DFT results

[HSE] potassium tetrachloropalladate (P4/mmm, no. 123): theoretical least direct gap = 3.12 eV; vs experiment: optical gap = 1.83 eV (single crystal, 8 K, optical absorption)
[r2SCAN+rVV10] AgSnF₇ (P1̄, no. 2): density = 4.87 g/cm³, energy above competing phases = 42 meV/atom, cohesive energy = 3.39 eV/atom